DFT results

Task: estimate the r2SCAN+U result for aluminum phosphate tridymite [P6$_3$mc].
Answer: heat of formation -2.94 eV/atom
Experimentally, AlPO4 (phase not stated) has a formation enthalpy of -1733.8 kJ/mol (single crystal, 298 K).

Q: What does r2SCAN+U give for Li$_2$CrVO$_4$ [P2/m] (remark: the magnetic order is undecided)?
A: The maximum local magnetic moment is 2.41 Bohr magnetons, the volume magnetization μ$_{0M}$ is 0.16 T and the FM stabilisation energy against the most favourable competing order is -53 meV per magnetic atom.

Task: estimate the DFT-r2SCAN result for BaMn$_2$P$_2$ [I4/mmm].
Answer: density 4.82 g/cm3, signed distance to the hull of all other phases (positive above) -225 meV/atom and E$_{coh}$ per atom 4.10 eV/atom

Task: estimate the DFT-r2SCAN result for Li₂PrPb₆ [No. 139].
Answer: mean atomic volume 27.6 Å³ per atom

Q: What does DFT-r2SCAN give for V$_5$Al$_3$N [P6$_3$/mcm]?
A: The net magnetization is 0.00 Bohr magnetons per atom.

Q: What does DFT-r2SCAN give for antiperovskite Sc$_3$TlC?
A: The heat of formation is -0.76 eV/atom.

Task: estimate the DFT-PBE result for Ta$_5$In [P4/mmm].
Answer: net magnetization 0.00 Bohr magnetons per atom

Task: estimate the the RPA on the volume (on PBEsol's orbitals) result for jadeite (NaAlSi$_2$O$_6$) [C2/c].
Answer: V$_0$ (RPA) 10.16 Å³ per atom
Experiment gives it a volume of 10.04 Å³/atom (194 K, diffraction).

Task: estimate the r2SCAN+rVV10 result for Ba$_2$PtPo$_6$ [Fm-3m].
Answer: theoretical energy gap 0.00 eV

Task: estimate the DFT-r2SCAN result for Re$_2$NiIr$_2$ [I4/mmm].
Answer: heat of formation -0.08 eV/atom

Q: What does DFT-r2SCAN give for Eu$_2$PH$_2$ [P-3m1]?
A: The mean atomic volume is 19.5 Å³ per atom.

Task: estimate the r2SCAN+rVV10 result for LaAgGa$_2$ [Cmcm] (NM calculation).
Answer: density 7.28 g/cm3, E$_{coh}$ per atom 3.90 eV/atom and D(E$_F$) 0.546 per eV per atom

Q: What does r2SCAN+rVV10 give for Hf$_7$O$_{11}$N$_2$ [P1]?
A: The mean atomic volume is 11.3 Å³ per atom.

Task: estimate the r2SCAN+D3 result for TiNF [Pmmn].
Answer: density 3.95 g/cm3 and signed distance to the hull of all other phases (positive above) 37 meV/atom

Q: What does DFT-PBE give for BaAl(BO$_3$)(CO$_3$) [R3c]?
A: The density is 3.93 g/cm3, the signed distance to the hull of all other phases (positive above) is 55 meV/atom and the E$_{coh}$ per atom is 6.26 eV/atom.

Task: estimate the DFT-r2SCAN result for Li$_7$SiF$_3$ [P4/mmm].
Answer: heat of formation -1.64 eV/atom

Task: estimate the DFT-r2SCAN result for LuScIrZn [P4/nmm].
Answer: shear modulus of elasticity 47 GPa and elastic modulus 124 GPa

Task: estimate the DFT-HSE06 result for PbLuAgF6 [P312].
Answer: heat of formation -2.89 eV/atom

Q: What does DFT-PBE give for NaCaBi [P6$_3$/mmc]?
A: The net magnetization is 0.00 Bohr magnetons per atom.

Task: estimate the r2SCAN, contact part result for Sr4Fe4O11 [P4/mmm] (element: Fe).
Answer: contact contribution to the magnetic hyperfine field at the Fe site 22.3 T

Task: estimate the DFT-r2SCAN result for Na$_2$Fe$_2$TeSe$_3$ [C2].
Answer: mean atomic volume 28.0 Å³ per atom

Task: estimate the DFT-r2SCAN result for LuCoGa [Pnma].
Answer: net magnetization 0.00 Bohr magnetons per atom

Task: estimate the DFT-PBE result for LiAgAl$_2$S$_4$ [Pc].
Answer: density 2.94 g/cm3, signed distance to the hull of all other phases (positive above) -1 meV/atom and E$_{coh}$ per atom 3.94 eV/atom

Task: estimate the HSEsol result for CsBiTe$_2$ [R-3m].
Answer: mean atomic volume 39.3 Å³ per atom

Task: estimate the DFT-r2SCAN result for ScHfPt$_2$In [P4$_2$/mnm].
Answer: heat of formation -1.10 eV/atom

Task: estimate the r2SCAN+rVV10 result for Gd2PI2 [P-3m1].
Answer: mean atomic volume 31.2 Å³ per atom

Q: What does r2SCAN+rVV10 give for Ag$_2$PdCl$_6$ [R-3]?
A: The mean atomic volume is 21.8 Å³ per atom.

Q: What does PBEsol+DMFT at 600 K with a fixed double counting, paramagnetic give for VMnB4 [P6/mmm] (double counting: fixed, kelvin: 600)?
A: The E$_g$ (DMFT, paramagnetic) is 0.0 eV, the largest long-lived local moment along one axis in paramagnetic DMFT is 2.2 Bohr magnetons and the maximum DMFT instantaneous local moment √⟨m_z²⟩ is 2.75 Bohr magnetons.

Q: What does DFT (LDA) give for LuCo$_2$B$_6$ [Immm] (compare: mixture)?
A: The volume V calculated within the local density approximation (LDA) is 8.26 Å³ per atom and the E$_{form}$ calculated within the LDA is -0.532 eV/atom.

Task: estimate the DFT-r2SCAN result for Co$_3$Ni [Fm-3m].
Answer: heat of formation 0.04 eV/atom

Q: What does DFT-r2SCAN give for SrMn$_2$P$_2$ [I4/mmm]?
A: The maximum local magnetic moment is 3.63 Bohr magnetons, the volume magnetization μ$_{0M}$ is 0.00 T and the FM stabilisation energy against the most favourable competing order is -474 meV per magnetic atom.

Task: estimate the DFT-r2SCAN result for ScCuIn [P-62m].
Answer: density 6.70 g/cm3, signed distance to the hull of all other phases (positive above) -5 meV/atom, E$_{coh}$ per atom 3.87 eV/atom and D(E$_F$) 0.33 per eV per atom